Compound	Symmetry	Case	Method	Remark	Result	experiment
Ti18BaN18	Cmmm	non-spin-polarized	DFT (r2SCAN)	-	formation energy -1.82 eV per atom	-
VS	P63/mmc	-	DFT (r2SCAN)	-	maximum local magnetic moment 2.22 μ_B; net magnetization 0.00 T; energy gain of the FM state over the most stable alternative spin configuration -353 meV per magnetic atom	-
BiIn3Te6	P-1	-	r2SCAN+rVV10	-	formation energy -0.37 eV per atom	-
RuTiYO6	P-31c	-	DFT (r2SCAN)	-	shear modulus μ 73 GPa; Young's modulus E 191 GPa	-
Pt3CaP2F2	P1	-	DFT (r2SCAN)	-	theoretical bandgap 0.00 eV	-
V17Ti7O56	P-1	-	r2SCAN+U	-	volume per atom 15.5 Å3/atom	-
RbSbO3	R-3	-	DFT (r2SCAN)	-	ρ 5.10 g/cm^3; energy above the convex hull of competing phases -48 meV atom⁻¹; cohesive energy per atom 4.10 eV per atom	-
Al9Mn3Y2Ca4	P-3m1	-	DFT (r2SCAN)	the magnetic order is undecided	net spin moment 0.19 Bohr magnetons per atom	-
lambda-MnO2	-	-	hybrid DFT (HSE06)	-	volume per atom 10.7 Å3/atom	MnO2 (P42/mnm): volume = 9.26 Å³/atom (diffraction)
rutile-type MnF2	-	-	hybrid DFT (HSE06)	-	theoretical smallest direct gap 4.85 eV; ρ 3.88 g/cm^3; energy above the convex hull of competing phases -235 meV atom⁻¹	band gap = 9.0 eV (rutile), density = 3.98 g/cm³ (given as specific gravity)
SnZnAu3Fe3Mo	P4mm	-	DFT (r2SCAN)	-	formation energy -0.02 eV per atom	-
MnVH4	R-3m	-	DFT (r2SCAN)	-	ρ 4.48 g/cm^3; cohesive energy per atom 3.04 eV per atom; total density of states (TDOS) at EF 0.285 per eV per atom	-
RuLaSiO5	P21/c	non-spin-polarized	DFT (r2SCAN)	-	volume per atom 12.4 Å3/atom	-
scheelite-type CrHoO4	-	-	a test of r2SCAN+U's magnetic order (no splitting calculated)	-	average altermagnetic spin splitting (HSE06) 0.000 eV	-
Al2N	Pmn21	-	DFT (r2SCAN)	-	formation energy -1.04 eV per atom	-
SrSc2O4	Pnma	-	DFT (r2SCAN)	-	volume per atom 12.5 Å3/atom	-
ScMo2Co3Ge3	Imm2	(132) surface, no spin	r2SCAN+rVV10	may be polar	surface energy 2.69 J m⁻²	-
IrNi2O5	P21/c	-	r2SCAN+U	-	volume per atom 9.8 Å3/atom	-
Mg3CuO4	Cmmm	-	r2SCAN+U	-	volume per atom 9.4 Å3/atom	-
Pd2NiFeAs2	P-4m2	-	DFT (r2SCAN)	-	ρ 9.37 g/cm^3; energy above the convex hull of competing phases 64 meV atom⁻¹; cohesive energy per atom 4.13 eV per atom; total density of states (TDOS) at EF 0.28 per eV per atom	-
ScCr2As2	P-3m1	-	r2SCAN+rVV10	-	ρ 5.74 g/cm^3; energy above the convex hull of competing phases 62 meV atom⁻¹; cohesive energy per atom 4.31 eV per atom; total density of states (TDOS) at EF 0.20 per eV per atom	-
Sb	Cmce	-	r2SCAN+D4	-	shear modulus μ 13 GPa; Young's modulus E 32 GPa	Sb (A7, R-3m): shear modulus = 20.7 GPa; Sb (R-3m): Young's modulus = 78 GPa (293 K)
GeRu2O5	Cmc21	-	DFT (r2SCAN)	-	formation energy -1.26 eV per atom	-
tetragonal CdAg2I4	I-42m	-	r2SCAN+rVV10	-	bulk modulus B 18 GPa	-